Calculated properties

PBE0@PBE run on 3C-GaP(1 1 0) surface, film thickness 5.8 Å finished: E_vac − E_VBM = 6.16 eV; vs experiment: ionisation energy = 6.01 eV ((110) face)